Be3ZnGa4As4Te4 (P2221) was studied in r²SCAN+rVV10, where its cell volume per atom equals 23.2 Å³/atom.
Rb2SrSb4O12 (R-3) was studied in r²SCAN+rVV10, where its cell volume per atom equals 15.3 Å³/atom.
Within r2SCAN, rhombohedral Y2Co17 is found to have a cell volume per atom of 12.6 Å³/atom.
Ba2La5As2Se3S2 (I4/mmm, no. 139) was studied in PBEsol, where its cell volume per atom equals 28.6 Å³/atom.
Within r2SCAN, RbHf4N5 (P-6m2, no. 187) is found to have a cell volume per atom of 13.4 Å³/atom.
MnCo2Si3 (Cmmm, no. 65) was studied in r2SCAN, where its cell volume per atom equals 10.4 Å³/atom.
BaSiC3 (P6/mmm, no. 191) was studied in r2SCAN, where its cell volume per atom equals 16.3 Å³/atom.
Ge2MoO7 (Cm, no. 8) was studied in r2SCAN, where its cell volume per atom equals 16.5 Å³/atom.
LuGaO3 (R3c) was studied in r2SCAN, where its cell volume per atom equals 11.2 Å³/atom.
Within r2SCAN, Ag2S (P43212, no. 96) is found to have a cell volume per atom of 20.3 Å³/atom. Measurements on Ag2S (P21/c) find a volume of 18.93 Å³/atom (diffraction).
Within r2SCAN, Sr4Bi2Se (I-42d, no. 122) is found to have a cell volume per atom of 35.4 Å³/atom.
PbAl2O4 (Amm2, no. 38) was studied in r2SCAN, where its cell volume per atom equals 13.5 Å³/atom. In experiments on PbAl2O4 (P1), the volume is 14.14 Å³/atom (diffraction).